DFT results

Q: What does r2SCAN give for PtPdAg14 (Amm2, #38)?
A: The lattice constant a is 9.455 Å, the lattice constant b is 5.815 Å and the lattice constant c is 9.874 Å.

Task: estimate the r2SCAN result for SrHfO3 (R-3c).
Answer: lattice constant a 5.801 Å and lattice constant c 14.11 Å

Task: estimate the PBEsol result for GdH3 (P-3c1).
Answer: lattice constant a 6.352 Å and lattice constant c 6.571 Å
Measurements on it find a = 3.73 Å (hexagonal, metal-sublattice pseudo-cell, H/M 2.9-3.0, X-ray diffraction).

Q: What does r2SCAN give for ScHf2Zr4 (R-3m)?
A: The lattice constant a is 3.231 Å, the lattice constant c is 54.21 Å, the density is 7.792 g/cm³, the mean distance to the nearest neighbour is 3.148 Å and the shortest distance between two atoms is 3.134 Å.

Q: What does r2SCAN give for a phosphorus atom occupying a selenium lattice site (next to 3 Cu and 3 Hf) in Cu2HfSe3 (P-1, #2) (1 in 12)?
A: The lattice constant a is 3.809 Å, the lattice constant b is 6.810 Å, the lattice constant c is 9.744 Å, the mean distance from the doped site to its 6 nearest neighbours is 2.532 Å and the change in volume per atom is -1.666 %.

Task: estimate the r2SCAN result for Sr4SbP2 (I-42d, #122).
Answer: lattice constant a 9.568 Å and lattice constant c 9.447 Å

Task: estimate the PBEsol result for a nickel atom occupying a cobalt lattice site (site 5 of 10) in Co5Cu2 (P3m1, #156) (3.33% Ni).
Answer: lattice constant a 2.464 Å, lattice constant c 28.35 Å, mean distance from the doped site to its 12 nearest neighbours 2.454 Å and change in volume per atom 0.023 %

Task: estimate the r2SCAN result for a germanium atom occupying a bismuth lattice site (site 2 of 4) in SrLa2Bi9 (P4/mmm, #123) (1 in 18).
Answer: lattice constant a 4.992 Å, lattice constant c 15.01 Å, mean distance from the doped site to its 12 nearest neighbours 3.458 Å and change in volume per atom -1.540 %

Q: What does PBEsol give for a (0001) film of TaNb2Co9 (about 12 Å thick (on the ordered crystal's own axes))?
A: The lattice constant a is 5.092 Å, the mean distance to the nearest neighbour is 2.468 Å and the height between the outermost atoms is 10.27 Å.

Task: estimate the PBEsol result for USbBi (P4/nmm, #129).
Answer: lattice constant a 4.341 Å, lattice constant c 8.660 Å, density 11.57 g/cm³, mean distance to the nearest neighbour 3.066 Å and mean distance from Bi to its 12 nearest neighbours 3.386 Å

Task: estimate the r2SCAN result for Ni2CoIn2 (P-3m1, #164).
Answer: lattice constant a 4.125 Å, lattice constant c 5.380 Å, density 8.502 g/cm³, mean distance to the nearest neighbour 2.519 Å and mean distance from Co to its 6 nearest neighbours 2.489 Å

Q: What does HSE06 give for KP (P212121)?
A: The lattice constant a is 6.020 Å, the lattice constant b is 6.587 Å and the lattice constant c is 11.39 Å.
Measurements on it find a = 6.016, b = 6.5, c = 11.288 Å (diffraction, on the paper's own axes).